Simulation summary

K2NiF4-type Ba<sub>2</sub>ZrS<sub>4</sub>; r2SCAN0; calculated smallest direct gap: 2.46 eV
K1 O3 V1 [Pbcm, #57]; B3LYP; calculated smallest direct gap: 4.99 eV [expt.: band gap = 3.1 eV (powder, 295 K, diffuse reflectance)]
rutile NiF<sub>2</sub> [P4<sub>2</sub>/mnm, #136]; r2SCAN; calculated smallest direct gap: 3.13 eV [expt.: band gap = 9.0 eV]
wurtzite AlN [P63mc]; r2SCAN0; calculated smallest direct gap: 6.89 eV [expt.: band gap = 6.1 eV (direct)]
tetragonal TlInSe<sub>2</sub> [I4/mcm, #140], on the r2SCAN+rVV10 structure; DD-r2SCANH with spin-orbit coupling; calculated smallest direct gap: 1.21 eV [expt.: smallest direct gap = 1.36 eV (TlSe type, single crystal, forbidden direct transition, extrapolated to zero pressure, optical absorption)]
Li2O [Fm-3m], on the r2SCAN structure; G₀W₀@r2SCAN; calculated smallest direct gap: 8.73 eV
Ba1 O8 Se1 V2 [Pnma, #62], on the r2SCAN structure; r2SCAN0; calculated smallest direct gap: 4.27 eV [expt.: band gap = 2.13 eV (powder, UV-vis diffuse reflectance)]
CsCl-type CsBr [Pm-3m], on the r2SCAN+rVV10 structure; HSE06 with spin-orbit coupling; calculated smallest direct gap: 5.58 eV [expt.: band gap = 7.3 eV]